{"formula": "trigonal Ga2PAs", "sg": "P3m1", "case": "uniaxial [0001] strain of -0.8%", "xc": "DFT (LDA)", "hole mass (harmonic mean over directions) [m_e]": 0.185, "energy relative to the unstrained cell [meV/atom]": 0.774, "uniaxial stress, positive in tension [GPa]": -1.393}
{"formula": "GeWO5", "sg": "I4mm", "xc": "DFT-PBEsol", "remark": "doubtful", "hole mass (harmonic mean over directions) [m_e]": 1.448}
{"formula": "orthorhombic Ba3Ti2SnO9", "sg": "Cmmm", "case": "+2% biaxial strain in (001), no Poisson relaxation", "xc": "DFT-PBE", "remark": "doubtful", "hole mass (harmonic mean over directions) [m_e]": 1.278, "energy relative to the unstrained cell [meV/atom]": 10.92}
{"formula": "orthorhombic TaVO5", "sg": "Pnma", "xc": "DFT-r2SCAN", "remark": "doubtful", "hole mass (harmonic mean over directions) [m_e]": 1.998}
{"formula": "triclinic As2S3", "sg": "P-1", "xc": "PBE+D3(BJ)", "hole mass (harmonic mean over directions) [m_e]": 1.196}
{"formula": "V2MoO8", "case": "sheet, +0.5% uniaxial strain along a shortest lattice vector", "xc": "DFT-PBEsol", "hole mass (harmonic mean over directions) [m_e]": 6.941}
{"formula": "rhombohedral InGa2Al2N5", "sg": "R3m", "xc": "DFT-PBEsol", "hole mass (harmonic mean over directions) [m_e]": 0.611}
{"formula": "monoclinic Ga2Al3P3As2", "sg": "Cm", "case": "-1.5% (100) biaxial strain", "xc": "DFT (LDA)", "hole mass (harmonic mean over directions) [m_e]": 0.250, "energy relative to the unstrained cell [meV/atom]": 5.145, "mean in-plane stress, positive in tension [GPa]": -2.659}
{"formula": "GeSi2O6", "sg": "C222", "xc": "DFT-r2SCAN", "remark": "doubtful", "hole mass (harmonic mean over directions) [m_e]": 3.012}
{"formula": "Cs2LiLuCl6", "sg": "R-3m", "xc": "DFT (LDA)", "hole mass (harmonic mean over directions) [m_e]": 1.739}
{"formula": "monoclinic Mg2Cd2Te3Se", "sg": "C2", "case": "-1% (001) biaxial strain", "xc": "DFT-PBEsol", "hole mass (harmonic mean over directions) [m_e]": 0.281, "energy relative to the unstrained cell [meV/atom]": 1.085, "mean in-plane stress, positive in tension [GPa]": -0.500}
{"formula": "Zr2S3Se", "case": "nanosheet, biaxially strained in plane by +0.8%", "xc": "DFT-r2SCAN", "remark": "doubtful", "hole mass (harmonic mean over directions) [m_e]": 1.303}
{"formula": "rhombohedral Li8GeO6", "sg": "R-3", "case": "+0.8% (0001) biaxial strain", "xc": "DFT-PBE", "remark": "doubtful", "hole mass (harmonic mean over directions) [m_e]": 1.364}
{"formula": "monoclinic Sc2Ti2O7", "sg": "C2/m", "case": "uniaxial [100] strain of +1.5%", "xc": "DFT-r2SCAN", "remark": "doubtful", "hole mass (harmonic mean over directions) [m_e]": 1.466}
{"formula": "Ca2TeO5", "sg": "C2/c", "case": "on the lattice of Pb2TeO5", "xc": "DFT-PBEsol", "remark": "doubtful", "hole mass (harmonic mean over directions) [m_e]": 3.876}
{"formula": "AlB4N5", "sg": "Cm", "xc": "mBJ", "remark": "doubtful", "hole mass (harmonic mean over directions) [m_e]": 1.155}
{"formula": "tetragonal Ba2PbZrO6", "sg": "P4/mmm", "xc": "DFT-PBEsol", "remark": "doubtful", "hole mass (harmonic mean over directions) [m_e]": 1.129}
{"formula": "M'-YTaO4", "sg": "P2/c", "case": "+2% biaxial strain in the (010) plane", "xc": "DFT-PBE", "hole mass (harmonic mean over directions) [m_e]": 1.897, "energy relative to the unstrained cell [meV/atom]": 9.645, "mean in-plane stress, positive in tension [GPa]": 5.926}
{"formula": "orthorhombic Sn2CO6", "sg": "C222", "xc": "DFT (LDA)", "remark": "doubtful", "hole mass (harmonic mean over directions) [m_e]": 5.075}
{"formula": "InGaPAs", "sg": "P-4m2", "case": "-0.75% biaxial strain in the (001) plane", "xc": "DFT (LDA)", "hole mass (harmonic mean over directions) [m_e]": 0.070, "energy relative to the unstrained cell [meV/atom]": 0.886, "mean in-plane stress, positive in tension [GPa]": -0.815}
{"formula": "orthorhombic Cs2Au2I3Cl3", "sg": "Fmm2", "case": "uniaxial [001] strain of -3.6%", "xc": "DFT-PBE", "hole mass (harmonic mean over directions) [m_e]": 0.163, "uniaxial stress, positive in tension [GPa]": -0.571}
{"formula": "monoclinic Cd4TeSeS2", "sg": "Cm", "xc": "DFT-PBEsol", "hole mass (harmonic mean over directions) [m_e]": 0.181}
{"formula": "3R-MoS2", "case": "sheared by +1.5% between the [0001] and [11-20] axes", "experimental value": "unstrained MoS2 (2H, P63/mmc): hole mass 0.8 m_e (in the basal plane, 20 K, ARPES)", "xc": "DFT (LDA)", "hole mass (harmonic mean over directions) [m_e]": 0.655, "energy relative to the unstrained cell [meV/atom]": 0.299, "shear stress [GPa]": 0.385}
{"formula": "galena (PbS)", "sg": "Fm-3m", "case": "P = 3 GPa", "experimental value": "PbS (Fm-3m) at ambient pressure: hole mass 0.1 m_e", "xc": "AM05", "remark": "doubtful: the gap is so narrow that the bands may be inverted", "hole mass (harmonic mean over directions) [m_e]": 0.094}